First-principles data

SbInSe<sub>2</sub>Te (No. 160), lattice parameters set to SbGaSe<sub>2</sub>Te values by PBE+D3(BJ) → mean distance to the nearest neighbour 2.814 Å, mean distance from the In site to its 6 nearest neighbours 2.849 Å
alpha-Sr3P2O8 (R-3m), +2% uniaxial strain along [11-20] by DFT (PBEsol) → volume 12.7 Å³/atom; vs experiment: unstrained Sr3P2O8 (R-3m): volume 12.69 Å³/atom (diffraction)
GaAl<sub>2</sub>N<sub>3</sub> (No. 21), P = 7.5 GPa by DFT (PBEsol) → volume 10.4 Å³/atom
SnSi<sub>5</sub>C<sub>6</sub> (No. 156), ε<sub>biax</sub> = -3.6% in the (10-10) plane, all other strains zero by HSE03 → theoretical band gap 0.87 eV